Within PBEsol, substitutional bismuth on the magnesium site (Bi_Mg) in rutile MgF2 [P4_2/mnm] (substituted fraction x = 1/8) (remark: doubtful: differences from other cells or methods may come from unequal k-meshes, smearings or other settings) is found to have a maximum site-projected spin moment of 0.197 μ_B.

Substitutional ruthenium on the osmium site (Ru_Os) (site 2 of 2) in OsSi2 [Cmce] (substituted fraction x = 1/8) was studied in DD-RSH-CAM, where its calculated largest spacing between adjacent energy levels near the Fermi level equals 1.109 eV and its calculated E_gap (HOMO-LUMO) equals 1.109 eV. In the lab, undoped OsSi2 (Cmce) shows a band gap of 1.4 eV (thermal activation of high-temperature resistivity).

SrAu2Zn2 [I4/mmm] was studied in BEEF-vdW, where its electronic density of states near the Fermi level (within about 0.4 eV) equals 0.416 states/eV per atom.

Within r²SCAN+D3(BJ)-ATM, a 2D slab of Hf2Ti2VSe10 [C2/m] (layer count 2) is found to have an electronic density of states near the Fermi level (within about 0.2 eV) of 0.263 states/eV per atom, a spin polarisation near the Fermi level of 60.75 % and a maximum site-projected spin moment of 1.443 μ_B.

Within r²SCAN+D3(BJ), neutral antisite bismuth on the scandium sublattice (Bi_Sc) in Sc2IrBiO8 [Cmmm] (24-atom simulation cell) (remark: not the ground state; doubtful: the moment doesn't fit the electron count, so bands are partly filled on this k-mesh) is found to have a net spin magnetisation per cell of 2.583 μ_B and a maximum site-projected spin moment of 0.743 μ_B.

Within PBEsol, Sn substituting for Ga (site 1 of 3) in InGa3As3Sb [R3m] (1 in 12) is found to have an electronic density of states near the Fermi level (within about 0.4 eV) of 0.173 states/eV per atom.

A neutral B interstitial in LaAg6Al6 [C2/m] (26-atom cell, from the pure elements) was studied in PBEsol, where its defect formation energy equals 1.50 eV.

A (10-11) slab of CoNi [P-3m1] (8.2 Å thin film) was studied in PBEsol, where its electronic density of states near the Fermi level (within about 0.2 eV) equals 1.287 states/eV per atom, its spin polarisation near the Fermi level equals -75.48 % and its maximum site-projected spin moment equals 1.808 μ_B.

Substitutional lithium on the gallium site (Li_Ga) in Ti2GaC MAX phase (substituted fraction x = 1/8) was studied in r²SCAN, where its substitutional energy equals 2.01 eV.

Within r²SCAN, a (100) slab of CdHg4S2Se3 [Imm2] (8.5 Å thin film) is found to have a surface energy σ of 0.23 J/m2.

Mn substituting for Sc in Sc2Ru3Ni [R-3m] (1 in 8) was studied in r²SCAN, where its substitutional energy equals 1.51 eV.

Within MS-B86bl, S substituting for N (site 7 of 8) in Mo5Cr3N8 [P3m1] (12.5% S) is found to have an electronic density of states near the Fermi level (within about 0.4 eV) of 0.588 states/eV per atom.

Within PBEsol, substitutional tellurium on the antimony site (Te_Sb) in MgAgSb [I-4c2] (substituted fraction x = 1/8) is found to have a substitutional energy of 0.07 eV.

Within HSE06, a neutral native niobium interstitial (Nb_i) in Nb8AsP7 [Amm2] (32-atom simulation cell) is found to have an electronic density of states near the Fermi level (within about 0.4 eV) of 0.254 states/eV per atom.

Within HSE06, a neutral cobalt monovacancy (V_Co) in W2Ru5Co [Amm2] (32-atom simulation cell) is found to have an electronic density of states near the Fermi level (within about 0.4 eV) of 0.591 states/eV per atom.

Within r²SCAN, P substituting for Si (site 5 of 6) in Si3Ge2Sn [Pm] (1 in 12) is found to have an a-axis lattice constant of 6.955 Å, a unit-cell parameter b of 4.063 Å, a cell length c of 9.840 Å, a mean distance between the dopant and its 4 nearest neighbours of 2.402 Å and a lattice volume change on a per-atom basis of -0.292 %.

Within PET-OMAD-S (machine-learned potential), neutral antisite barium on the sodium sublattice (Ba_Na) (6-fold site) in Na16Ba6N [Im-3m] (supercell size: 46 atoms, reference: pure elements) is found to have a defect formation energy of 0.43 eV.

Within PBEsol, AuInTe2 [I-42m] is found to have a volume of 33.1 Å³/atom.

Within r²SCAN, a neutral gallium monovacancy (V_Ga) (next to 1 As and 3 Sb) in Ga4AlAs2Sb3 [Cm] (30-atom simulation cell) is found to have a mean outward displacement of first-shell atoms from the defect site of -0.282 Å and a maximum host-atom displacement of 0.329 Å.

A (001) slab of TaNb2Si6 [C222] (6.6 Å thin film) was studied in r²SCAN, where its surface energy σ equals 2.36 J/m2.

Substitutional indium on the zinc site (In_Zn) in Ba3Zn2P4 [C2/m] (substituted fraction x = 1/8) was studied in vdW-DF-cx (remark: doubtful: it includes the strain energy of another functional's geometry), where its substitutional energy equals 0.32 eV.

SrCuGa2Al [I-4m2] was studied in MACE-MPA-0 (machine-learned potential), where its lowest ω_opt(Γ) (< 0 if imaginary) equals 54.13 cm-1.

Substitutional zinc on the aluminum site (Zn_Al) (5-fold site) in Ti2CoCu3Al2 [Pm] (substituted fraction x = 1/8) was studied in rev-vdW-DF2, where its electronic density of states near the Fermi level (within about 0.4 eV) equals 0.706 states/eV per atom.

A (100) slab of Ag8Al [I4/mmm] (17.1 Å thin film) was studied in r²SCAN, where its surface energy σ equals 1.05 J/m2.